Simulation summary

Within HSE06, Al2Te5 [C2/m] is found to have a density of states within about 0.2 eV of the Fermi level of 0.358 states/eV per atom.
GaLa2Te [Cmcm, no. 63] was studied in r2SCAN, where its density of states within about 0.2 eV of the Fermi level equals 0.663 states/eV per atom, its shear modulus (Hill average) equals 30.16 GPa, its Young's modulus (Hill average) equals 76.47 GPa, its Poisson's ratio (Hill average) equals 0.268, its longitudinal speed of sound in a polycrystal equals 3.903 km/s and its transverse speed of sound in a polycrystal equals 2.198 km/s.
Within SCAN, ZrS [P-62m, no. 189] is found to have a density of states within about 0.2 eV of the Fermi level of 0.285 states/eV per atom.
Within WC, D03 Fe3Ge is found to have a density of states within about 0.2 eV of the Fermi level of 0.738 states/eV per atom, a mean Fermi velocity of 2.844 10⁵ m/s, a spin polarisation near the Fermi level of -21.74 % and a largest spin moment on one atom of 2.556 μB. In the lab, Fe3Ge (Pm-3m) shows an ordered moment of 2.2 μB (for Fe, by magnetisation measurements).
Ga4Cu2VZr [P4mm, no. 99] (ε_[100] = -1.5%, uniaxial) was studied in HSE06, where its density of states within about 0.2 eV of the Fermi level equals 0.399 states/eV per atom, its energy relative to the unstrained cell equals 1.540 meV/atom and its uniaxial stress, positive in tension equals -2.144 GPa.
Within r2SCAN, FeMn3 [P63/mmc, no. 194] is found to have a density of states within about 0.2 eV of the Fermi level of 1.207 states/eV per atom.
GaRuMnNb [F-43m, no. 216] was studied in PBEsol, where its density of states within about 0.2 eV of the Fermi level equals 0.862 states/eV per atom, its mean Fermi velocity equals 2.131 10⁵ m/s, its spin polarisation near the Fermi level equals -83.06 %, its shear modulus (Hill average) equals 97.65 GPa, its Young's modulus (Hill average) equals 257.0 GPa and its elastic constant C11 equals 330.8 GPa.
Within r2SCAN, TiNi2Sb [Fm-3m] is found to have a density of states within about 0.2 eV of the Fermi level of 0.451 states/eV per atom and a mean Fermi velocity of 4.571 10⁵ m/s.